Computed values

Calculations on B19 PtV with DFT-PBEsol yield a unit-cell parameter a of 4.353 Å, a b of 2.669 Å, a c-axis lattice parameter of 4.745 Å, a density ρ of 14.82 g cm⁻³ and a mean nearest-neighbour distance of 2.651 Å. Experiment gives PtV (Pmma) a = 4.42 Å (on the paper's own axes).
Calculations on ordered Mg$_{0.5}$HgZn$_{0.5}$BeS$_3$ (space group No. 8) with SevenNet-0 (machine-learned potential) yield a compression modulus of 62 GPa.
With DFT-r2SCAN, we obtain for ordered Hf$_{0.5}$Zr$_{0.5}$SiO$_4$ (space group No. 82) (-2.4% biaxial strain in the (001) plane) an average volume per atom of 10 Å³ per atom.
Calculations on In2AlGaS4 (space group I-42m) with DFT-r2SCAN yield a density of states within about 0.2 eV of the Fermi energy of 0.038 states/eV per atom.
Calculations on K2CaZn2Te4 (space group C2/m) with DFT-HSE06 yield a theoretical direct band gap of 2.159 eV.
Calculations on SnV$_2$ (space group No. 139) with DFT-r2SCAN yield an enthalpy of formation of -0.1 eV atom⁻¹.
Calculations on GeO$_9$Sr$_3$Ti$_2$ (space group No. 164) with MACE-MPA-0 (machine-learned potential) yield an average volume per atom of 12 Å³ per atom.
Calculations on Nb$_4$Rh$_4$SbSn$_3$ (space group No. 215) (+1% biaxial strain in the (111) plane, other dimensions held) with PET-OMat-S (machine-learned potential) (remark: without LO-TO splitting) yield a highest phonon wavenumber at q = 0 (without LO–TO splitting) of 216 cm^-1.
Calculations on stannite CdCu$_2$GeS$_4$ with rSCAN (remark: doubtful: it includes the strain energy of another functional's geometry) yield an enthalpy of formation of -0.5 eV atom⁻¹.
With PET-OMat-S+D3(BJ) (machine-learned potential), we obtain for BeHg$_2$Te$_3$ (space group No. 36) an enthalpy of formation of -0.2 eV atom⁻¹.
With DFT-HSE06, we obtain for ordered Ba$_{0.75}$Sr$_{0.25}$ (space group No. 65) an enthalpy of formation of 0.0 eV atom⁻¹.
Calculations on AgCaGe$_2$Pt (space group No. 22) (on the lattice of SrPtAgGe2) with DFT-HSE06 yield a density of states within about 0.2 eV of the Fermi energy of 0.372 states/eV per atom.
Calculations on ordered Cd$_{0.2}$Zn$_{0.8}$Se$_{0.2}$Te$_{0.8}$ (space group No. 160) (-2.4% biaxial strain in the (10-10) plane) with DFT-HSE06 yield a theoretical direct band gap of 1.229 eV, an E$_{strained}$ − E$_{unstrained}$ of 9.318 meV/atom and an average in-plane stress (σ$_{xx}$ + σ$_{yy}$)/2 (tensile > 0) of -2.182 GPa.
Calculations on HfMgPtZn (space group No. 216) (+1.5% biaxial strain in the (001) plane, other dimensions held) with DFT-r2SCAN yield a lowest optical phonon frequency at Γ (imaginary shown as negative) of 85.22 cm^-1.
Calculations on α-CdO$_4$S with DFT-r2SCAN yield a lowest optical phonon frequency at Γ (imaginary shown as negative) of 63.83 cm^-1.
With SevenNet-0 (machine-learned potential), we obtain for TiZn$_2$ (space group No. 189) a modulus of rigidity (Hill average) of 31.61 GPa, an isotropic Young's modulus in the Voigt–Reuss–Hill (VRH) scheme of 86.20 GPa, an elastic constant C$_{11}$ of 154.7 GPa, an elastic constant C$_{12}$ of 94.76 GPa, an elastic constant C$_{13}$ of 84.69 GPa and an elastic constant C$_{33}$ of 122.7 GPa.
With HISS, we obtain for MoS$_3$TeTi (space group No. 156) a theoretical E$_g$ of 0.0 eV.
With DFT-r2SCAN, we obtain for Hf6NbCr2In3 (space group Cmmm) an enthalpy of formation of -0.1 eV atom⁻¹.
Calculations on LuSi (space group No. 63) with HISS yield a theoretical E$_g$ of 0.0 eV. Measurements on LuSi (Cmcm) find a band gap of 0 eV (metallic, no gap).
Calculations on AsO$_3$Y (space group No. 160) with DFT-PBEsol yield a compression modulus of 73 GPa.
With DFT-PBEsol, we obtain for BiCa$_2$Cd$_2$P$_2$SbSr$_2$ (space group No. 8) an average volume per atom of 28 Å³ per atom.
Calculations on BrCl$_3$PdTl$_2$ (space group No. 38) (+1.6% uniaxial strain along [001]) with DFT-PBEsol yield an average volume per atom of 31 Å³ per atom.
With DFT-HSE06, we obtain for LiSSb (space group No. 12) (at 3 GPa) a lowest optical phonon frequency at Γ (imaginary shown as negative) of 68.25 cm^-1.
Calculations on ordered ZnBr$_{0.5}$Cl$_{1.5}$ (space group No. 42) with rVV10 yield an average volume per atom of 25 Å³ per atom.
With revTPSS, we obtain for BrN$_3$Na$_2$ (space group No. 127) a m$_e$* of 0.55 m_0.
Calculations on Nb2Ga (space group I4/mmm) with DFT-r2SCAN yield an average volume per atom of 17 Å³ per atom.
With DFT-r2SCAN, we obtain for Si$_6$TaZr$_2$ (space group No. 21) an enthalpy of formation of -0.5 eV atom⁻¹.
With r2SCAN+D3(BJ), we obtain for 3R-MoS2 (space group R3m) an average volume per atom of 18 Å³ per atom. Measurements on it find a volume of 17.68 Å³/atom (diffraction).
Calculations on GaW$_3$ (space group No. 223) with DFT-PBEsol yield a ν$_H$ of 0.279, a longitudinal sound velocity v$_l$ (polycrystalline) of 5.258 km s⁻¹, a transverse sound velocity v$_t$ of the polycrystalline aggregate of 2.909 km s⁻¹ and a Θ$_D$ (elastic) of 389.8 K.
With PET-OMAD-S+D3(BJ) (machine-learned potential), we obtain for Mo3S2SeTe3 (space group Cm) (at 2 GPa) (remark: without LO-TO splitting) a highest phonon wavenumber at q = 0 (without LO–TO splitting) of 412 cm^-1.
Calculations on Zn6SSeTe4 (space group P3m1) with PET-MAD-S 1.6 (machine-learned potential) yield an elastic constant C$_{44}$ of 22.66 GPa, a ν$_H$ of 0.285, a longitudinal sound velocity v$_l$ (polycrystalline) of 4.031 km s⁻¹, a transverse sound velocity v$_t$ of the polycrystalline aggregate of 2.209 km s⁻¹ and a Θ$_D$ (elastic) of 247.4 K.
With DFT-HSE06, we obtain for NiSi (space group No. 129) a density of states within about 0.2 eV of the Fermi energy of 0.212 states/eV per atom and a mean carrier speed at the Fermi energy of 7.487 10⁵ m/s.